Calculated properties

- monoclinic ordered Ta0.5Nb0.5C (Cm): PET-MAD-S 1.6 (machine-learned potential) formation enthalpy -0.72 eV per atom
- wurtzite germanium carbide, starting prototype: wurtzite: LDA formation enthalpy 0.42 eV per atom
- rhombohedral ZrCo3Si7 (R-3c): PBE formation enthalpy -0.49 eV per atom
- trigonal Ge3SSe5 (P3m1): r2SCAN (remark: doubtful: it includes the strain energy of another functional's geometry) formation enthalpy -0.16 eV per atom
- Ca2Hg3Sn (R-3m): SevenNet-0 (machine-learned potential) formation enthalpy -0.40 eV per atom
- Cu3Sn4O12 (Im-3): r2SCAN+rVV10 (remark: doubtful: it includes the strain energy of another functional's geometry) formation enthalpy -1.48 eV per atom
- cubic TaW2Mo (F-43m): PBEsol formation enthalpy -0.11 eV per atom
- rhombohedral CuAuTe2 (R-3m): PET-OMat-S (machine-learned potential) formation enthalpy 0.00 eV per atom
- orthorhombic Ba3Ti2SnO9 (Cmm2): RPBE formation enthalpy -2.73 eV per atom
- orthorhombic ordered Sr0.5Ca0.5TiO3 (Amm2): r2SCAN formation enthalpy -3.42 eV per atom
- TiTaO4 (Cmc21): PBEsol formation enthalpy -2.79 eV per atom
- gamma-silicon nitride (Fd-3m): PBE+D4 (remark: doubtful: it includes the strain energy of another functional's geometry) formation enthalpy -1.16 eV per atom [measured: formation enthalpy -776 kJ/mol (powder, oxide melt drop solution calorimetry)]
- ZrSi2CGe2 (Imm2): PBEsol (remark: doubtful: it includes the strain energy of another functional's geometry) formation enthalpy 0.12 eV per atom
- monoclinic V2WTiO8 (Pm): PBEsol formation enthalpy -2.53 eV per atom
- Pb3Ge5 (P3m1): MS2 formation enthalpy 0.27 eV per atom
- orthorhombic nickel arsenic sulfide (Immm): vdW-DF-C09 formation enthalpy -0.17 eV per atom
- rhombohedral ScAl2InO6 (R3): PBE (remark: doubtful: it includes the strain energy of another functional's geometry) formation enthalpy -2.68 eV per atom
- NbVO4 (I-4m2): PBE formation enthalpy -2.47 eV per atom
- orthorhombic hafnium silicate (Cmmm): PBE formation enthalpy -2.92 eV per atom [measured: HfSiO4 (hafnon (zircon structure), I41/amd): formation enthalpy -2050.6 kJ/mol (298 K, drop solution calorimetry)]
- hexagonal Co2MoVP4 (P-6m2): LDA formation enthalpy -0.79 eV per atom
- trigonal Al3PAsSb (P3m1): PBE formation enthalpy -0.37 eV per atom
- InGaSe3 (P63/mmc): r2SCAN formation enthalpy -0.51 eV per atom
- BiTaSe4 (P-6m2): rev-vdW-DF2 (remark: doubtful: it includes the strain energy of another functional's geometry) formation enthalpy -0.33 eV per atom
- hexagonal Ba2CuSe3 (P-6): PET-OMat-S (machine-learned potential) formation enthalpy -1.07 eV per atom